MACE-MPA-0 (machine-learned potential) gives AlIn3Sb2Bi2 (Fmm2) (+1% uniaxial strain along [010]) a mean atomic volume of 31.6 A^3/atom.

MACE-MPA-0 (machine-learned potential) gives CsCl-type NiMn (at 1.5 GPa) a mean atomic volume of 12.5 A^3/atom. In the lab, NiMn (Pm-3m) at ambient pressure shows a volume of 13.23 Å³/atom (diffraction).

GGA-PBEsol predicts that BaCaNb2O6 (P4/mmm) (-3% biaxial strain in the (001) plane) has a density of states within about 0.2 eV of the Fermi energy of 0.240 states/eV per atom, an energy difference ΔE with respect to the unstrained lattice of 32.44 meV atom⁻¹ and a direction-averaged in-plane stress σip (positive for tension) of -14.40 GPa.

GGA-PBEsol gives K2NbBiO6 (Fm-3m) a me* of 0.25 m_0.

GGA-PBE gives Hf2S3O (P21) a me* of 0.88 m_0.

PET-OMAD-S (machine-learned potential) gives CdZn5Te6 (P3m1) a mean atomic volume of 29.0 A^3/atom.

GW (G₀W₀@PBE) predicts that B4 zinc monoxide (+3% uniaxial strain along [0001]) has a calculated E_gap of 1.91 eV. In experiments on unstrained ZnO (P63mc), the band gap is 3.37 eV (powder, 10 K, photoluminescence).

EAM (force field) gives B11 TiAg (P4/nmm) (+1.5% biaxial strain in the (001) plane, other dimensions held) an energy difference ΔE with respect to the unstrained lattice of 4.687 meV atom⁻¹ and a direction-averaged in-plane stress σip (positive for tension) of 2.663 GPa.

GGA-PBE gives a two-dimensional structure of ZrSnSe2Te2 (+1.2% uniaxial strain along a shortest lattice vector) a workfunction of 5.29 eV.

r²SCAN gives ZrTi3S8 (C222) a density of states within about 0.4 eV of the Fermi energy of 0.128 states/eV per atom.

r²SCAN gives Sc3TiN4 (Pm-3m) (+3% uniaxial strain along [111]) a mean atomic volume of 11.0 A^3/atom.

HSE06@PBE predicts that PbLa2ZrO6 (P21/c) has a calculated E_gap of 1.95 eV.